Calculated properties

| crystal | symmetry | system | experiment | theory | volume [A^3/atom] |
|---|---|---|---|---|---|
| ordered In₀.₅Ga₀.₅Bi | P-4m2, no. 115 | - | - | PET-MAD-S 1.6 (machine-learned potential) | 35.2 |
| ordered Si₀.₅Ge₀.₅ | R-3m, no. 166 | - | - | PET-OMAD-S (machine-learned potential) | 21.3 |
| NiPdPtFe | Pmmm, no. 47 | at 4 GPa | - | PET-OMat-S (machine-learned potential) | 12.9 |
| Mn₃Cr₄LuO₁₂ | Im-3, no. 204 | - | - | PBE+U | 10.4 |
| Co₆WTa | P-6m2, no. 187 | -0.75% biaxial strain in the (11-20) plane | - | DFT (PBEsol) | 11.2 |
| Al₄Co₂RhRu | Pmm2, no. 25 | +1.5% uniaxial strain along [001] | - | DFT (PBEsol) | 12.4 |
| indium antimonide (InSb) | P6₃/mmc, no. 194 | - | InSb (F-43m): volume = 33.98 Å³/atom (diffraction) | DFT (PBE) | 29.3 |
| CuPt | P4/mmm, no. 123 | at 6 GPa | - | DFT (PBE) | 13.6 |
| RuWN₂ | Cc, no. 9 | - | - | DFT (r2SCAN) | 10.6 |
| Ni₂Mn₂N | Cmmm, no. 65 | at 3 GPa | - | MACE-MPA-0 (machine-learned potential) | 10.8 |
| strontium zinc tungstate (Sr₂ZnWO₆) | Fm-3m, no. 225 | at 8 GPa | Sr2ZnWO6 (Fm-3m) at ambient pressure: volume = 12.59 Å³/atom (diffraction) | DFT (PBEsol) | 11.9 |
| NaCl-type lutetium nitride | - | +1.6% biaxial strain in the (001) plane | unstrained LuN (Fm-3m): volume = 13.53 Å³/atom (diffraction) | PET-OMat-S (machine-learned potential) | 13.8 |
| Zr₂SrBaO₆ | Amm2, no. 38 | +0.5% biaxial strain in the (001) plane | - | DFT (PBEsol) | 14.5 |
| NbTa₂HfN₄ | P-6m2, no. 187 | P-6m2 order with 20% unlike pairs | - | MACE-MPA-0 (machine-learned potential) | 10.9 |
| rock-salt bismuth monoselenide | - | at 2 GPa | BiSe (Fm-3m) at ambient pressure: volume = 26.87 Å³/atom (diffraction) | PBE+D4 | 27.2 |
| B2 cobalt aluminide | - | - | - | PET-MAD-S 1.6 (machine-learned potential) | 11.2 |
| FeMgSrF₆ | P-31c, no. 163 | - | - | PBE+U | 14.7 |
| Al₂InP₃ | I-4m2, no. 119 | - | - | DFT (PBEsol) | 22.0 |
| molybdenum phosphide (MoP) | P6₃/mmc, no. 194 | +3% uniaxial strain along [1-100] | unstrained MoP (P-6m2): volume = 14.35 Å³/atom (diffraction) | PET-OMAD-S (machine-learned potential) | 14.3 |
| Zn₅Pb₂S₆Se | R3m, no. 160 | - | - | DFT (PBE) | 24.2 |
| ordered Cd₀.₅Zn₀.₅S | R3m, no. 160 | -0.8% uniaxial strain along [0001] | - | PET-OMat-S (machine-learned potential) | 23.0 |
| ordered AlAs₀.₅Sb₀.₅ | P3m1, no. 156 | - | - | PBE+D3 | 26.3 |
| HfSSe | P3m1, no. 156 | - | - | DFT (LDA) | 21.9 |
| InGa2AlP4 | Cm | - | - | DFT (PBE) | 22.3 |
| Ca3ZrCAs2 | P-6m2 | - | - | DFT (PBEsol) | 23.7 |
| zinc-blende gallium phosphide | F-43m, no. 216 | - | volume = 20.24 Å³/atom (diffraction) | DFT (PBEsol) | 20.1 |
| Cr₈Ni₃MnO₁₆ | Pmm2, no. 25 | - | - | PBE+U | 10.9 |
| ordered In₀.₃₇₅Al₀.₆₂₅N | Pm, no. 6 | - | - | SevenNet-0 (machine-learned potential) | 12.6 |
| Cd₃Ni₄Si₃ | Pm, no. 6 | - | - | DFT (LDA) | 14.1 |
| Ba₂SiN₂Cl₂ | C2/m, no. 12 | at 2 GPa | - | DFT (PBEsol) | 23.9 |
| delafossite AlAuO₂ | R-3m, no. 166 | - | - | revPBE+D3(BJ) | 10.9 |
| PbGe₂Te₃ | P-3m1, no. 164 | +1% biaxial strain in the (0001) plane | - | DFT (PBEsol) | 28.6 |